r2SCAN meta-GGA run on monoclinic NiCo2Se4 finished: average volume per atom = 16.4 A^3/atom
HSEsol run on MgTaPt2 [Fm-3m] finished: theoretical band gap E_g = 0.00 eV
vdW-DF-cx run on anatase TiO2, shear strain of +1.5% between the [001] and [110] directions finished: theoretical smallest valence-to-conduction band gap at the same k-point = 2.424 eV [expt.: unstrained TiO2 (anatase, I41/amd): smallest direct gap 3.5 eV]
rVV10 run on Ne [Fm-3m] finished: CBM effective mass = 0.77 m_0 [expt.: Ne (solid, Fm-3m): electron mass 0.5 m_e (from Wannier series of methyl iodide impurity, impurity absorption spectra)]
SevenNet-0 (machine-learned potential) run on Cu4ZnCdAl2Te8 [Amm2], +0.5% (001) biaxial strain finished: average volume per atom = 28.7 A^3/atom
r²SCAN+D3(BJ)-ATM+SOC run on BaCa2Sn [Cmcm], +0.8% (001) biaxial strain finished: average volume per atom = 39.3 A^3/atom
BEEF-vdW run on hexagonal close-packed Al, shear strain of +1.8% between the [0001] and [11-20] directions finished: density of states N(E) averaged over approximately E_F ± 0.2 eV = 0.423 states/eV per atom, mean magnitude of the group velocity on the Fermi surface = 14.48 10⁵ m/s
PBEsol+DMFT run on NbSi2O6 [P-31m], +0.75% strain applied along the [0001] axis finished: largest local d moment surviving at long times in the paramagnet = 0.937 Bohr magnetons, max. d-shell μ_inst = 1.475 Bohr magnetons
MACE-MPA-0 (machine-learned potential) run on Fe3Au2 [P4/mmm] (remark: without LO-TO splitting) finished: highest phonon wavenumber at q = 0 (without LO–TO splitting) = 211 cm⁻¹
r²SCAN+rVV10 run on Ru4NiAl5 [C2/m], +3% uniaxial strain along [010], other dimensions held finished: density of states N(E) averaged over approximately E_F ± 0.2 eV = 0.447 states/eV per atom, E_strained − E_unstrained = 13.17 meV per atom, applied uniaxial stress (σ > 0 for tension) = 10.55 GPa
SevenNet-0 (machine-learned potential) run on ZnGa2SnO6 [P-6m2] (remark: doubtful: it includes the strain energy of another functional's geometry) finished: formation energy = -1.39 eV/atom
r2SCAN meta-GGA run on Mg2La3Sn [Cmmm] finished: theoretical band gap E_g = 0.00 eV
r2SCAN meta-GGA run on PbLa2ZrO6 [R32] finished: CBM effective mass = 1.77 m_0
SCAN+rVV10 run on Mg4Ni3In [P4/mmm] finished: density of states N(E) averaged over approximately E_F ± 0.2 eV = 0.451 states/eV per atom
r²SCAN+rVV10 run on SnTe [Pnma], +0.8% (100) biaxial strain finished: E_strained − E_unstrained = 0.881 meV per atom, average in-plane stress (σ_xx + σ_yy)/2 (tensile > 0) = 0.552 GPa
HLE16 run on CdSc2S4 [R-3m] finished: theoretical band gap E_g = 2.28 eV [expt.: CdSc2S4 (spinel, Fd-3m): band gap 2.3 eV]
rev-vdW-DF2 run on HfZrPdS6 [P1], +2% (010) biaxial strain (remark: doubtful: it relaxed to a cell whose proportions differ from the given one's by over 8%) finished: CBM effective mass = 0.40 m_0
DFT (PBEsol) run on NaSbSe2 [R-3m] finished: average volume per atom = 25.4 A^3/atom
PBEsol+SOC run on infinite-layer SrCuO2, +0.75% strain applied along the [001] axis finished: theoretical band gap E_g = 0.00 eV [expt.: unstrained SrCuO2 (phase not stated): optical gap 1.8 eV]
DFT (PBEsol) run on perovskite CdTiO3 [Pnma], ε = +1.6% along [001], all other strain components zero finished: median optical excitation energy = 4.574 eV, E_strained − E_unstrained = 2.584 meV per atom, applied uniaxial stress (σ > 0 for tension) = 5.130 GPa
DFT-LDA run on GeH4 [C2/c] finished: strong-absorption edge at α = 10 × 10⁴ cm⁻¹ = 3.087 eV, optical reflectance for 589 nm light = 17.38 %, refractive index n (λ = 589 nm) = 2.422, extinction coefficient k at 589 nm = 0.126, refractive index n (λ = 193 nm) = 1.632, extinction coefficient k at 193 nm = 1.079
HSE06 hybrid DFT run on Ti4CN [Cmmm] (remark: doubtful: it includes the strain energy of another functional's geometry) finished: formation energy = -1.12 eV/atom
r2SCAN meta-GGA run on Cr5Fe [Cmmm] (remark: doubtful: two programs disagree under PBEsol) finished: average volume per atom = 12.5 A^3/atom
HISS run on ScNaSnS4 [Imma] finished: theoretical smallest valence-to-conduction band gap at the same k-point = 2.006 eV, harmonic mean of the directional hole effective masses = 1.018 m_0
r2SCAN meta-GGA run on PdInF6 [P-1], +2.4% strain applied along the [100] axis (remark: doubtful: the average over energy may be far from the value at the Fermi level itself, and can even change the other way) finished: density of states N(E) averaged over approximately E_F ± 0.2 eV = 0.582 states/eV per atom
DFT (PBEsol) run on SnSi7C2 [Cm], +0.8% (001) biaxial strain finished: average volume per atom = 17.0 A^3/atom
r²SCAN+D3(BJ) run on C5H13Cl3N2Zn [P21] finished: average volume per atom = 10.7 A^3/atom [expt.: volume 11.21 Å³/atom (293 K, diffraction)]
r2SCAN meta-GGA run on YAgS2 [C2/m] finished: harmonic mean of the directional hole effective masses = 0.480 m_0, Hill-averaged shear modulus G_H = 19.52 GPa, Young's modulus E in the Hill approximation = 52.36 GPa, Poisson's ratio (Voigt–Reuss–Hill average) = 0.341, polycrystalline P-wave velocity = 4.176 km/s
mBEEF run on Co5Si [P-3m1] finished: total magnetic moment per atom = 1.40 Bohr magnetons per atom
rev-vdW-DF2 run on HfTi2Te6 [P-31m], -2.4% (0001) biaxial strain finished: average in-plane stress (σ_xx + σ_yy)/2 (tensile > 0) = -2.168 GPa
HSE06+BSE run on Gd2CN2O2 [P-3m1], in the unit cell of Ho2CN2O2 (remark: doubtful) finished: exciton binding energy (lowest direct state) = 0.657 eV, 589 nm refractive index with excitonic contributions included = 2.073
PBEsol+U run on LiFeSn2O6 [R3], 120° magnetic spiral finished: theoretical band gap E_g = 2.13 eV